r2SCAN meta-GGA gives a Ta dopant on a Zr site (next to 4 Al, 4 Pd and 4 Zr) in Zr3Pd2Al (space group P4/mmm) (1 in 12) a lattice constant a of 3.046 Å, a lattice constant c of 11.83 Å, a mean distance from the doped site to its 12 nearest neighbours of 2.933 Å and a change in volume per atom of -1.405 %. r²SCAN+rVV10 gives a Co dopant on a Pt site in 1T-PtS2 (space group P-3m1) (16.7% Co) a lattice constant a of 3.532 Å, a lattice constant c of 4.869 Å, a mean distance from the doped site to its 6 nearest neighbours of 2.280 Å and a change in volume per atom of -6.072 %. r2SCAN meta-GGA predicts that an In dopant on a Ga site (site 2 of 5) in Ba2CuGa7 (space group Cmm2) (1 in 21) has a lattice constant a of 6.371 Å, a lattice constant b of 6.386 Å, a lattice constant c of 10.89 Å, a mean distance from the doped site to its 5 nearest neighbours of 2.818 Å and a change in volume per atom of 1.520 %. HSE06+D3 gives ZrSn3Se8 (space group P2/m) a lattice constant a of 6.383 Å, a lattice constant b of 7.627 Å, a lattice constant c of 6.606 Å, a density of 5.572 g/cm³, a mean distance to the nearest neighbour of 2.693 Å and a β of the conventional cell of 90.30 °. Measurements on ScAg2CoF7 (Imma) find a = 7.497, b = 10.64, c = 7.789 Å (powder, on the paper's own axes). r2SCAN meta-GGA predicts that ScAg2CoF7 (space group Imma) (remark: not the ground state; doubtful: the run may have ended in a false, metastable or unconverged electronic or spin state) has a lattice constant a of 7.410 Å, a lattice constant b of 10.61 Å and a lattice constant c of 7.807 Å. Measurements on HfRh3 (Pm-3m) find a = 3.916 Å (Cu3Au type). r2SCAN meta-GGA predicts that Cu3Au-type HfRh3 has a lattice constant a of 3.913 Å, a density of 13.50 g/cm³, a mean distance to the nearest neighbour of 2.767 Å and a mean distance from Hf to its 12 nearest neighbours of 2.767 Å. DFT (PBEsol) predicts that a (010)-oriented film of Sc4FeGa (about 12 Å thick (on the ordered crystal's own axes)) has a lattice constant a of 5.512 Å, a lattice constant b of 8.165 Å, a mean distance to the nearest neighbour of 2.602 Å and a height between the outermost atoms of 9.550 Å. r2SCAN meta-GGA predicts that a Li dopant on an Ag site in Sr7Ag3 (space group P6_3mc) (16.7% Li) has a lattice constant a of 11.40 Å, a lattice constant c of 7.388 Å, a mean distance from the doped site to its 6 nearest neighbours of 3.492 Å and a change in volume per atom of 2.414 %.